| Formula | Space group | System | Functional | Remark | Result | experiment |
|---|---|---|---|---|---|---|
| triclinic bismuth niobate | - | Ru atom occupying a Nb lattice site (Ru_Nb) (site 1 of 2), site fraction 1/4 | B3LYP | - | calculated largest energy gap near the Fermi level 2.311 eV; calculated highest occupied to lowest unoccupied eigenvalue gap 2.311 eV; net magnetic moment of the simulation cell (spin only) 3 Bohr magnetons; maximum local spin moment 1.581 Bohr magnetons | undoped BiNbO4 (P-1): band gap = 3.36 eV (powder, diffuse reflectance) |
| MnVFe16Pd6 | Fmmm | - | r²SCAN | doubtful | magnetization M 2.01 μB per atom | - |
| Pd3In(0001) surface | P63/mmc | film 11.3 angstroms in thickness | rev-vdW-DF2 | doubtful | near-Fermi-level density of states (DOS, window half-width ≈ 0.2 eV) 0.804 states/eV per atom | - |
| SrNi3 | R-3m | - | SevenNet-l3i5 (machine-learned potential) | - | C44 42.48 GPa; highest zone-center phonon frequency of the computed cell 258.4 1/cm; Hill-averaged Poisson ratio 0.308; polycrystalline longitudinal sound velocity 4.524 km s⁻¹; transverse sound velocity vt of the polycrystalline aggregate 2.382 km s⁻¹; Debye temperature derived from elastic moduli 317.1 K | - |